DFT (r2SCAN) run on IrCu₄O₄ in #47 finished: V/N = 11.0 Å³ per atom
r²SCAN+rVV10 run on HfLaSbO₆ in #11 finished: V/N = 13.3 Å³ per atom
DFT (r2SCAN) run on NbB (niobium monoboride) in #141 finished: V/N = 11.4 Å³ per atom [experiment: NbB (Cmcm): volume = 11.39 Å³/atom (diffraction)]
DFT (r2SCAN) run on Hf₂ScN in #10 finished: V/N = 16.9 Å³ per atom
DFT (r2SCAN) run on Mo₂O₃ (dimolybdenum trioxide) in #127 finished: V/N = 13.4 Å³ per atom
DFT (r2SCAN) run on Zn₂Mg₂SiN₄ in #29 finished: V/N = 11.8 Å³ per atom
r²SCAN+U run on Li8Mn3Si4O15 in Cm finished: V/N = 10.6 Å³ per atom
DFT (r2SCAN) run on Mo₂Hf₄La in #143 finished: V/N = 22.1 Å³ per atom
DFT (r2SCAN) run on In₃O₄ in #160 finished: V/N = 15.6 Å³ per atom
r²SCAN+rVV10 run on Ga₂GeSb in #122 finished: V/N = 25.4 Å³ per atom
r²SCAN+U run on W₃Bi₁₇O₃₃ in #1 finished: V/N = 16.1 Å³ per atom
DFT (r2SCAN) run on Rh3Te8 in P2/m finished: V/N = 25.8 Å³ per atom
DFT (r2SCAN) run on Cr₃SiTe₄ in #65, no spin finished: V/N = 26.4 Å³ per atom
DFT (PBEsol) run on Mo₁₀Nb₆Ba₁₃O₄₈ in #5 finished: V/N = 13.3 Å³ per atom
r²SCAN+rVV10 run on InCr₂As₃ in #164 finished: V/N = 18.6 Å³ per atom
DFT (r2SCAN) run on CoPdSb in P4/nmm finished: V/N = 16.0 Å³ per atom
DFT (r2SCAN) run on WBe₃N₄ in #26 finished: V/N = 8.7 Å³ per atom
DFT (r2SCAN) run on VCrCoCaSe₆ in #12 finished: V/N = 23.2 Å³ per atom
r²SCAN+U run on Fe₂₃O₃₂ in #12 finished: V/N = 10.8 Å³ per atom
BEEF-vdW run on PtMnO₄ in #109 finished: V/N = 10.5 Å³ per atom
DFT (r2SCAN) run on Os₃Ba₄O₁₂ in #166 finished: V/N = 13.8 Å³ per atom
DFT (r2SCAN) run on Ti₂GeO₂ in #176 finished: V/N = 12.9 Å³ per atom
r²SCAN+rVV10 run on In₂SbSe₅ in #6 finished: V/N = 27.8 Å³ per atom
r²SCAN+rVV10 run on KCaBi in P4/nmm finished: V/N = 40.0 Å³ per atom